Calculated properties

Calculations on HfWO₅ (Pmc2₁) with r²SCAN (remark: doubtful) yield an electron effective mass of 1.02 m₀.

With GGA-PBE, we obtain for K₂TeOF₄ (Cmcm) a computed Eg (direct) of 4.834 eV.

Calculations on La₃LuO₆ (Pm) with SevenNet-l3i5 (machine-learned potential) yield a ΔEf of -3.46 eV/atom.

Calculations on GeSe (Ibam) (at a pressure of 2 GPa) with revTPSS yield a computed band-gap energy of 0.00 eV. Experimentally, GeSe (orthorhombic, Pnma) at ambient pressure has a band gap of 1.16 eV.

Calculations on ordered Hf₀.₅Zr₀.₅Se₂ (C2/m) (-3% axial strain along [100] at fixed cross-section) with PBE+D3(BJ) yield an E(ε) − E(0) of 3.857 meV/atom and a uniaxial normal stress (compression negative) of -1.742 GPa.

Calculations on B₂NP (P3m1) with PET-OMat-S (machine-learned potential) (remark: without LO-TO splitting) yield a maximum zone-center phonon frequency (no LO-TO splitting) of 959 cm⁻¹.

With LDA, we obtain for monoclinic InSe a V/N of 24.9 Å^3/atom.

With GGA-PBEsol, we obtain for TaN (P6̄2m) ((0001) plane strained biaxially by +3%) a lattice constant a of 5.332 Å, a lattice parameter c of 2.857 Å, a crystallographic density Dx of 13.81 g/cm^3, a mean nearest-neighbour distance of 2.112 Å, a minimum first-shell distance around N of 2.078 Å and a maximum first-shell N–neighbour separation r_max of 2.181 Å. Experimentally, unstrained TaN (ε, hexagonal, P-62m) has a = 5.185, c = 2.908 Å (powder, Debye-Scherrer X-ray diffraction) and a density of 13800 kg/m³.

With GGA-PBEsol, we obtain for Fe2OS (R3m) (remark: doubtful: it includes the strain energy of another functional's geometry) a ΔEf of -0.50 eV/atom.

With GGA-PBEsol, we obtain for CrSi (P213) (+1% biaxial strain in the (001) plane) a V/N of 12.0 Å^3/atom. When unstrained CrSi (P213) is measured, the volume is 12.33 Å³/atom (diffraction).

With GGA-PBEsol, we obtain for VPO₅ (C2/c) a lattice constant a of 7.144 Å, a unit-cell edge length b of 7.268 Å, a lattice parameter c of 6.987 Å, a crystallographic density Dx of 3.382 g/cm^3, a mean nearest-neighbour distance of 1.611 Å and an angle between the a and c axes of the conventional cell of 118.8 deg.

With LDA, we obtain for Co4InTl (P-6m2) a ΔEf of 0.42 eV/atom.